First-principles data

- Mn6Ga2N (space group P4/mmm): r²SCAN maximum atomic magnetic moment μ<sub>max</sub> 3.86 μ_B, spontaneous magnetization 0.72 T, unsigned degree of spin polarisation at E<sub>F</sub> 2 %, min(E<sub>non</sub>-FM) − E<sub>FM</sub> -81 meV per magnetic atom
- kutnahorite (CaMnC<sub>2</sub>O<sub>6</sub>): r²SCAN maximum atomic magnetic moment μ<sub>max</sub> 4.26 μ_B, spontaneous magnetization 0.00 T, min(E<sub>non</sub>-FM) − E<sub>FM</sub> -4 meV per magnetic atom
- BaNiF4 (space group Cmc21): r²SCAN maximum atomic magnetic moment μ<sub>max</sub> 1.68 μ_B, spontaneous magnetization 0.00 T, min(E<sub>non</sub>-FM) − E<sub>FM</sub> -49 meV per magnetic atom; vs measured: ordered moment 1.96 μB (for Ni, 4.2 K, powder neutron diffraction)
- monoclinic tin tungsten technetium oxide Sn<sub>7</sub>W<sub>8</sub>TcO<sub>32</sub> (space group #5): r²SCAN maximum atomic magnetic moment μ<sub>max</sub> 3.19 μ_B, spontaneous magnetization 0.00 T, min(E<sub>non</sub>-FM) − E<sub>FM</sub> -1 meV per magnetic atom
- Y3CoO6 (space group Cmc21): r2SCAN+U maximum atomic magnetic moment μ<sub>max</sub> 2.79 μ_B, spontaneous magnetization 0.35 T, min(E<sub>non</sub>-FM) − E<sub>FM</sub> 1 meV per magnetic atom
- triclinic lanthanum nickel iron oxide La<sub>4</sub>Ni<sub>3</sub>FeO<sub>12</sub> (space group #2): r²SCAN (remark: the magnetic order is undecided) maximum atomic magnetic moment μ<sub>max</sub> 3.41 μ_B, spontaneous magnetization 0.41 T, unsigned degree of spin polarisation at E<sub>F</sub> 100 %, min(E<sub>non</sub>-FM) − E<sub>FM</sub> 2 meV per magnetic atom
- monoclinic Fe<sub>6</sub>Ga<sub>2</sub>Al intermetallic (space group #12): r²SCAN maximum atomic magnetic moment μ<sub>max</sub> 2.70 μ_B, spontaneous magnetization 1.57 T, unsigned degree of spin polarisation at E<sub>F</sub> 12 %, min(E<sub>non</sub>-FM) − E<sub>FM</sub> 66 meV per magnetic atom
- Ruddlesden-Popper Fe<sub>2</sub>Sr<sub>3</sub>O<sub>6</sub>: r²SCAN maximum atomic magnetic moment μ<sub>max</sub> 3.57 μ_B, spontaneous magnetization 0.00 T, min(E<sub>non</sub>-FM) − E<sub>FM</sub> -265 meV per magnetic atom
- Ba2W2N5 (space group C2/m): HSE06+D3 maximum atomic magnetic moment μ<sub>max</sub> 0.11 μ_B, spontaneous magnetization 0.00 T
- rhombohedral GdBN<sub>2</sub> (space group #167): r²SCAN (remark: the magnetic order is undecided) maximum atomic magnetic moment μ<sub>max</sub> 6.90 μ_B, spontaneous magnetization 0.00 T, min(E<sub>non</sub>-FM) − E<sub>FM</sub> -4 meV per magnetic atom
- Fe4Ga (space group I4/m): r²SCAN maximum atomic magnetic moment μ<sub>max</sub> 2.73 μ_B, spontaneous magnetization 1.99 T, unsigned degree of spin polarisation at E<sub>F</sub> 48 %, min(E<sub>non</sub>-FM) − E<sub>FM</sub> 176 meV per magnetic atom
- cubic Ti<sub>5</sub>Fe<sub>3</sub> intermetallic (space group #229): r²SCAN maximum atomic magnetic moment μ<sub>max</sub> 2.09 μ_B, spontaneous magnetization 0.13 T, unsigned degree of spin polarisation at E<sub>F</sub> 36 %